Computed values

orthorhombic CGeSnTi (Pmm2) (in the GePbCSn lattice) was studied in DFT-PBE, where its density of states within about 0.2 eV of the Fermi energy equals 0.824 states/eV per atom, its mean Fermi speed equals 2.451 10⁵ m/s, its spin polarization ratio near the Fermi energy equals 24.30 % and its maximum local spin moment equals 0.304 Bohr magnetons.
copper was studied in DFT (LDA) (remark: doubtful), where its bulk modulus B_0 equals 199 GPa. Measurements on Cu (Fm-3m) find a bulk modulus of 137.8 GPa.
cubic AlPdYZn (F-43m) (in the ScPdZnAl lattice) was studied in DFT-PBE, where its density of states within about 0.2 eV of the Fermi energy equals 0.370 states/eV per atom and its mean Fermi speed equals 5.871 10⁵ m/s.
rhombohedral Cu3Ni3Sn2 (R-3m) (under 20 GPa pressure) was studied in DFT (r2SCAN), where its calculated E_gap equals 0.00 eV.
trigonal HfS2Se2Zr (P3m1) (-1.2% (0001) biaxial strain) was studied in GLLB-SC, where its effective mass of electrons equals 0.51 m0.
Within SevenNet-l3i5 (machine-learned potential), trigonal AlLaO6Y2 (P3m1) is found to have a lowest zone-center optical phonon frequency (negative if imaginary) of -167.2 cm^-1.
A 2D slab of tungsten disulfide was studied in DFT-PBE, where its lowest zone-center optical phonon frequency (negative if imaginary) equals 288.4 cm^-1.
Within PET-MAD-S 1.6 (machine-learned potential), rhombohedral Al2AsSb (R3m) is found to have an elastic constant C44 of 30.46 GPa.
orthorhombic AlN4Sc3 (Pmmm) was studied in AM05, where its calculated E_gap equals 0.17 eV.
MnSiN2 (Cm) was studied in SevenNet-0+D3(BJ) (machine-learned potential), where its mean atomic volume equals 10.0 A^3/atom. As measured, MnSiN2 (Pna21) has a volume of 10.89 Å³/atom (diffraction).
Within DFT-PBEsol, orthorhombic PtRe2RuSi2 (Pmn21) (-0.8% (010) biaxial strain) is found to have a largest Re–ligand distance in the first coordination shell of 2.594 angstrom.
Within DFT-PBEsol, cubic Co2NiSe4 (Fd-3m) (-3% (001) biaxial strain) is found to have a density of states within about 0.4 eV of the Fermi energy of 0.480 states/eV per atom, a strain energy of 19.41 meV/atom and a mean in-plane stress σ_∥ (positive = tensile) of -6.474 GPa.
Within PBE0@PBE, trigonal MoSSe (P-3m1) is found to have a calculated minimum vertical band gap of 2.769 eV.
rhombohedral Al4InN8Sc3 (R-3m) (in the Sc3GaAl4N8 lattice) was studied in rev-vdW-DF2, where its calculated minimum vertical band gap equals 1.376 eV.
Sr2MnOsO6 (P4/mmm) was studied in PET-OMat-S (machine-learned potential), where its bulk modulus B_0 equals 128 GPa.
triclinic Mg2S3SeZn2 (P1) (ordering with P1 symmetry, 67% of pairs unlike) was studied in DFT-PBE (remark: doubtful: it relaxed to a cell whose proportions differ from the given one's by over 8%), where its energy relative to the Cm ordering with 58% unlike pairs equals 11.76 meV/atom.